First-principles data

O2 Si1 (P2<sub>1</sub>/c) by PBEsol -> lattice constant a 8.867 Å, lattice constant b 7.949 Å, lattice constant c 8.866 Å, density 2.555 g/cm³, mean distance to the nearest neighbour 1.615 Å, β of the conventional cell 90.24 °; vs measured: O2 Si1 (hexagonal): density = 2650 kg/m³ (298 K)
samarium chromium molybdenum oxide (Sm<sub>2</sub>CrMoO<sub>8</sub>) (I-4m2) by PBEsol -> lattice constant a 7.372 Å, lattice constant c 6.472 Å, density 5.444 g/cm³, mean distance to the nearest neighbour 1.844 Å, shortest distance from Cr to its first shell of neighbours 1.697 Å, longest distance from Cr to its first shell of neighbours 1.697 Å
MoWAl10 (P312) by r²SCAN -> lattice constant a 4.871 Å, lattice constant c 8.832 Å, density 5.029 g/cm³, mean distance to the nearest neighbour 2.737 Å
Pt-Ni-Ti-Al compound Pt<sub>2</sub>Ni<sub>3</sub>TiAl<sub>6</sub> (Amm2), ε_[100] = +0.75%, uniaxial by r²SCAN -> lattice constant a 2.867 Å, lattice constant b 6.564 Å, lattice constant c 17.15 Å, density 7.984 g/cm³, mean distance to the nearest neighbour 2.526 Å, shortest distance from Pt to its first shell of neighbours 2.586 Å
Co-Ag-Cu compound Co<sub>2</sub>Ag<sub>2</sub>Cu<sub>3</sub> (R3m), at a pressure of 3 GPa by PBEsol -> lattice constant a 2.611 Å, lattice constant c 44.58 Å, density 9.923 g/cm³, mean distance to the nearest neighbour 2.534 Å, shortest distance from Co to its first shell of neighbours 2.473 Å, longest distance from Co to its first shell of neighbours 2.697 Å
In4 O8 Si1 (C2/m), at a pressure of 16 GPa by r²SCAN -> lattice constant a 12.74 Å, lattice constant b 3.108 Å, lattice constant c 9.311 Å, density 6.931 g/cm³, mean distance to the nearest neighbour 1.928 Å, shortest distance from Si to its first shell of neighbours 1.657 Å
WMoGeSi3 (P4mm) by r²SCAN -> lattice constant a 3.236 Å, lattice constant c 7.915 Å, density 8.751 g/cm³, mean distance to the nearest neighbour 2.594 Å, shortest distance from Ge to its first shell of neighbours 2.621 Å, longest distance from Ge to its first shell of neighbours 2.691 Å
B1 Ga1 In3 Sb5 (R3m), ε_[0001] = -2%, uniaxial by r²SCAN -> lattice constant a 4.428 Å, lattice constant c 53.44 Å, density 5.675 g/cm³, mean distance to the nearest neighbour 2.621 Å, shortest distance from In to its first shell of neighbours 2.759 Å, longest distance from In to its first shell of neighbours 2.796 Å
ordered Ge<sub>0.75</sub>Si<sub>0.25</sub>C (P-6m2) by r2SCAN+rVV10 -> lattice constant a 3.183 Å, lattice constant c 13.77 Å, density 4.040 g/cm³, mean distance to the nearest neighbour 1.838 Å, shortest distance from Si to its first shell of neighbours 1.838 Å, longest distance from Si to its first shell of neighbours 1.838 Å
copper cadmium aluminum telluride (CuCdAlTe<sub>3</sub>) (Cm) by PBEsol -> lattice constant a 14.42 Å, lattice constant b 4.343 Å, lattice constant c 6.184 Å, density 5.556 g/cm³, mean distance to the nearest neighbour 2.602 Å, β of the conventional cell 115.3 °
Li-Mg-Ni-Ag compound Li<sub>7</sub>Mg<sub>5</sub>Ni<sub>4</sub>Ag<sub>2</sub> (Cm), (001) plane strained biaxially by +1% by r²SCAN -> lattice constant a 18.03 Å, lattice constant b 4.454 Å, lattice constant c 7.492 Å, density 3.750 g/cm³, mean distance to the nearest neighbour 2.607 Å, shortest distance from Ni to its first shell of neighbours 2.539 Å
bismuth sulfide (BiS) (P-3m1) by r2SCAN+D3(BJ) -> lattice constant a 4.093 Å, lattice constant c 22.79 Å, density 7.263 g/cm³, mean distance to the nearest neighbour 2.821 Å, shortest distance from Bi to its first shell of neighbours 2.732 Å, longest distance from Bi to its first shell of neighbours 2.997 Å; vs measured: BiS (phase not stated): density = 7.7 g/cm³
scandium silver oxide (ScAg<sub>2</sub>O<sub>4</sub>) (I4<sub>1</sub>/a), ε_[001] = +1.5%, uniaxial by r²SCAN -> lattice constant a 5.719 Å, lattice constant c 9.960 Å, density 6.622 g/cm³, mean distance to the nearest neighbour 2.082 Å, shortest distance from O to its first shell of neighbours 2.061 Å, longest distance from O to its first shell of neighbours 2.368 Å
rubidium manganese selenide (RbMnSe<sub>2</sub>) (I-4m2) by PBEsol -> lattice constant a 3.944 Å, lattice constant c 13.85 Å, density 4.601 g/cm³, mean distance to the nearest neighbour 2.672 Å
titanium niobium vanadium nitride (Ti<sub>3</sub>Nb<sub>2</sub>V<sub>2</sub>N<sub>7</sub>) (R3m) by r²SCAN -> lattice constant a 2.998 Å, lattice constant c 51.92 Å, density 6.526 g/cm³, mean distance to the nearest neighbour 2.108 Å, shortest distance from Nb to its first shell of neighbours 2.194 Å, longest distance from Nb to its first shell of neighbours 2.212 Å
AuTlI4 (C2/m), at 2 GPa by r²SCAN -> lattice constant a 7.901 Å, lattice constant b 13.69 Å, lattice constant c 4.292 Å, density 6.833 g/cm³, mean distance to the nearest neighbour 2.789 Å, shortest distance from I to its first shell of neighbours 2.649 Å
C6HCl2N3O6 (C2), at 1.5 GPa by HSE06+D3 -> lattice constant a 9.826 Å, lattice constant b 7.817 Å, lattice constant c 6.004 Å, density 2.069 g/cm³, mean distance to the nearest neighbour 1.300 Å, mean distance from the Cl site to its first shell of neighbours 1.681 Å
rhodium germanide (Rh<sub>5</sub>Ge) (C2/m), at a pressure of 6 GPa by r²SCAN -> lattice constant a 4.633 Å, lattice constant b 8.060 Å, lattice constant c 4.607 Å, density 12.02 g/cm³, mean distance to the nearest neighbour 2.655 Å, shortest distance from Ge to its first shell of neighbours 2.655 Å
Ti-Zn-Rh compound Ti<sub>4</sub>ZnRh (P4/nmm), ε_[110] = -1.5%, uniaxial by r²SCAN -> lattice constant a 3.029 Å, lattice constant c 20.43 Å, density 6.374 g/cm³, mean distance to the nearest neighbour 2.695 Å, shortest distance from Ti to its first shell of neighbours 2.657 Å, longest distance from Ti to its first shell of neighbours 3.543 Å
MgZn3STe3 (Amm2) by HSE06 -> lattice constant a 4.274 Å, lattice constant b 8.557 Å, lattice constant c 12.11 Å, density 4.766 g/cm³, mean distance to the nearest neighbour 2.558 Å, shortest distance from Zn to its first shell of neighbours 2.427 Å
wurtzite-stannite Cu<sub>2</sub>CdSiS<sub>4</sub>, at a pressure of 7.5 GPa by HSE06 -> lattice constant a 7.453 Å, lattice constant b 6.278 Å, lattice constant c 6.121 Å, density 4.590 g/cm³, mean distance to the nearest neighbour 2.184 Å, shortest distance from Cd to its first shell of neighbours 2.482 Å; vs measured: Cu2CdSiS4 (Pmn21): a = 7.609, b = 6.481, c = 6.249 Å (single crystal, 296 K, single-crystal XRD, on the paper's own axes); Cu2CdSiS4 (orthorhombic, Pmn21) at ambient pressure: density = 4.27 g/cm³ (X-ray density)
magnesium boride (MgB<sub>4</sub>) (Pnma) by HSE06 -> lattice constant a 5.450 Å, lattice constant b 4.373 Å, lattice constant c 7.406 Å, density 2.542 g/cm³, mean distance to the nearest neighbour 1.832 Å, shortest distance from Mg to its first shell of neighbours 2.362 Å; vs measured: a = 5.464, b = 4.428, c = 7.472 Å (diffraction, on the paper's own axes), density = 2.495 g/cm³ (pycnometry)
Nb-Au compound NbAu<sub>5</sub> (Cmmm), (001) plane strained biaxially by -1% by r²SCAN -> lattice constant a 4.350 Å, lattice constant b 11.86 Å, lattice constant c 4.089 Å, density 16.97 g/cm³, mean distance to the nearest neighbour 2.818 Å, shortest distance from Nb to its first shell of neighbours 2.818 Å
Ba-Co-Zn compound BaCoZn<sub>3</sub> (Pm-3m) by PBEsol -> lattice constant a 4.683 Å, density 6.344 g/cm³, mean distance to the nearest neighbour 2.536 Å